Calculated properties

With HSE06 hybrid DFT, we obtain for Al5Nb (Amm2, orthorhombic) a minimum optical phonon frequency ω_min at the Γ point (imaginary modes negative) of 103.7 cm-1.
With DFT-LDA, we obtain for zinc-blende CdS (+2.4% axial strain in the [111] direction) (remark: doubtful) an ε(0) of 9.9. Experimentally, unstrained CdS (wurtzite, zincblende) has a static permittivity of 8.9 (300 K).
With r²SCAN+D3(BJ), we obtain for InAlB2P4 (Pmm2) a computed Eg (direct) of 0.679 eV.
With r2SCAN meta-GGA, we obtain for CaSr2O3 (P-3m1, trigonal) an ω_max(Γ) of the simulation cell of 477.3 cm-1.
Calculations on Au2YBa (P4/mmm, tetragonal) with HSE06 hybrid DFT yield a computed Eg of 0.00 eV.
Calculations on Ga3Mo3Nb3Ti2Sc (Cmm2, orthorhombic) with DFT-LDA yield a DOS within ~0.4 eV of EF of 0.593 states/eV per atom.
With SOGGA, we obtain for Ca4Te3O (Pm-3m) a mean atomic volume of 27.7 Å³ per atom.
Calculations on NiWF6 (R-3) with HSE06 hybrid DFT yield a minimum optical phonon frequency ω_min at the Γ point (imaginary modes negative) of 96.73 cm-1.
With HSE06 hybrid DFT, we obtain for ZnBe2Se3 (Cc, monoclinic) a mean atomic volume of 18.9 Å³ per atom.
Calculations on Al2GaN2P (P3m1, trigonal) (-0.75% axial strain in the [11-20] direction) with DFT-LDA yield a mean atomic volume of 13.3 Å³ per atom.
Calculations on Ba8Si3GeO16 (Pm, monoclinic) with SevenNet-0 (machine-learned potential) yield an ω_max(Γ) of the simulation cell of 870.8 cm-1 and a ΔH_mix relative to Ba2SiO4 (Pnma) and Ba2GeO4 (Pnma) of 1.999 meV atom⁻¹.
Calculations on Ga5PBi2Sb2 (R3m) with PET-OMAD-S (machine-learned potential) yield a single-crystal elastic constant C44 of 20.99 GPa, a Poisson's ratio from the Hill-averaged bulk and shear moduli of 0.290, a polycrystalline longitudinal sound velocity of 3.586 km s⁻¹, an isotropic aggregate VS of 1.951 km s⁻¹ and a Debye temperature (elastic) of 213.7 K.
Calculations on TlI (Fm-3m) (on the lattice of TlAt) with optB88-vdW (remark: without LO-TO splitting) yield a top zone-centre optical mode of 45 cm-1. When unstrained TlI (CsCl type, Pm-3m) is measured, the zone-centre TO phonon is 53 cm⁻¹ (infrared absorption).
Calculations on Zn4MgTe5 (I-4m2, tetragonal) with r2SCAN meta-GGA yield a mass per unit volume of 5.185 g/cc, an average distance from each atom to its closest neighbor of 2.667 angstrom, a lattice parameter a of 4.369 angstrom, a unit-cell parameter c of 31.00 angstrom and an average of the 4 shortest interatomic distances from the Te site of 2.679 angstrom.
With r2SCAN meta-GGA, we obtain for cuprite Cu2O (+2.25% axial strain in the [111] direction) a mean atomic volume of 12.8 Å³ per atom. Experimentally, unstrained Cu2O (Pn-3m) has a volume of 12.96 Å³/atom (diffraction).
Calculations on WMoRhPt (Pmmm) with DFT (PBEsol) yield a Poisson's ratio from the Hill-averaged bulk and shear moduli of 0.268, a polycrystalline longitudinal sound velocity of 5.769 km s⁻¹, an isotropic aggregate VS of 3.249 km s⁻¹ and a Debye temperature (elastic) of 439.8 K.
Calculations on Sr2ZnI6 (C2/m) with rVV10 yield a mean atomic volume of 37.3 Å³ per atom.
Calculations on stannite-type SnZnCu2S4 (+3% axial strain in the [100] direction) with r2SCAN meta-GGA yield a strain energy of 2.971 meV atom⁻¹ and an axial stress under uniaxial loading (tensile positive) of 1.652 GPa.
Calculations on Zn3PbSSe3 (Cm, monoclinic) with PET-OMat-S (machine-learned potential) yield a formation enthalpy of -0.59 eV/atom.
Calculations on CoMo3 (Immm) (-0.5% uniaxial strain along [001]) with HISS yield a mean atomic volume of 14.6 Å³ per atom.
With PET-OMat-S (machine-learned potential), we obtain for Os2MnV2 (I4mm, tetragonal) a mean atomic volume of 13.4 Å³ per atom.
Calculations on Ru6TiW (P-6m2, hexagonal) with HSEsol yield a computed Eg of 0.00 eV.
Calculations on SrN3Br (P21/m, monoclinic) (in the SrN3Cl lattice) with r2SCAN meta-GGA yield a minimum optical phonon frequency ω_min at the Γ point (imaginary modes negative) of 84.70 cm-1, an orientationally averaged electronic relative permittivity εr,∞ of 3.376 and a zero-frequency electronic refractive index (directional average) of 1.837.
Calculations on MoZr5N6 (P-6m2, hexagonal) with DFT (PBEsol) yield a DOS within ~0.4 eV of EF of 0.412 states/eV per atom.
Calculations on YNbN2 (P63/mmc) with HISS yield a bulk elastic modulus of 269 GPa.
Calculations on CdAu2SiTe4 (I-4, tetragonal) with r2SCAN meta-GGA (remark: without LO-TO splitting) yield a top zone-centre optical mode of 319 cm-1.
With DFT (PBEsol), we obtain for CdGa4Sb4S (R3m) a GH of 28.35 GPa, a VRH-averaged elastic modulus E of 72.05 GPa, a single-crystal elastic constant C11 of 95.97 GPa, a single-crystal elastic constant C12 of 33.09 GPa, a single-crystal elastic constant C13 of 27.49 GPa and a single-crystal elastic constant C33 of 103.1 GPa.
With HSE06+D3(BJ), we obtain for In4Se3S (Pm) a hole effective mass (harmonic mean over directions) of 0.264 m_0, a GH of 17.59 GPa, a VRH-averaged elastic modulus E of 44.87 GPa, an ω_max(Γ) of the simulation cell of 291.1 cm-1, a ΔH_mix relative to InS (R-3m) and InSe (R-3m) of 3.193 meV atom⁻¹ and a Poisson's ratio from the Hill-averaged bulk and shear moduli of 0.275.
With HSE06 hybrid DFT, we obtain for LiGeNO (Pmmn, orthorhombic) a formation enthalpy of -1.03 eV/atom.
With r2SCAN meta-GGA, we obtain for CuHg3 (I4/mmm, tetragonal) a formation enthalpy of 0.26 eV/atom.
With HSE06 hybrid DFT, we obtain for stannite-type HgCu2GeTe4 a computed Eg (direct) of 0.409 eV and a hole effective mass (harmonic mean over directions) of 0.110 m_0.
With PET-MAD-S 1.6 (machine-learned potential), we obtain for ZnO (P63mc, hexagonal) ((11-20)-plane biaxial strain: +0.5%) a mean atomic volume of 11.8 Å³ per atom.